Crystal, Space group, System, lab value, Functional, Remark, EA [eV]
Bi4 In1 Sb1 Te9, "Cm, #8", "freestanding sheet, 2 layers", -, PBE+D3(BJ), doubtful, 4.73
ordered CdS₀.₅Se₀.₅(110) slab, "P4/mmm, #123", 5.5 Å film, -, DFT (PBEsol), -, 4.63
alpha-quartz silica(0001) slab, -, 9.1 Å film, SiO2 (phase not stated): electron affinity 0.9 eV, PBE0@PBE, -, 3.75
zinc blende ZnS(110) slab, "F4̄3m, #216", 3.9 Å film, "electron affinity 3.8 eV ((110) face, photoemission ionisation energy minus band gap)", DFT (PBE), -, 3.33
ordered Sn₀.₅Ge₀.₅O₂(010) slab, "P2₁/c, #14", 9.3 Å film, -, DFT (PBE), -, 6.72
Al1 As1 In1 Sb1(112̄0) slab, "P3m1, #156", 6.5 Å film, -, DFT (PBEsol), -, 4.44
ordered InP₀.₅As₀.₅(112̄0) slab, "R3m, #160", 10.6 Å film, -, DFT (r2SCAN), -, 4.03
Li4CdP2, R-3m, "(11-20) surface, 4.4 Å film", -, DFT (PBE), -, 2.45